formula	symmetry	system	functional	atomic volume [Å^3/atom]	expt.
LaNi2Si2	I4/mmm	-	MACE-MPA-0 (machine-learned potential)	16.5	-
NaCl-type SY	-	-	PBE	21.0	volume 20.65 Å³/atom (diffraction)
γ-AlTi	-	-	PBEsol	15.8	-
zinc-blende CdTe	F-43m	at 1.5 GPa	PBEsol	33.1	CdTe (F-43m) at ambient pressure: volume 34.01 Å³/atom (diffraction)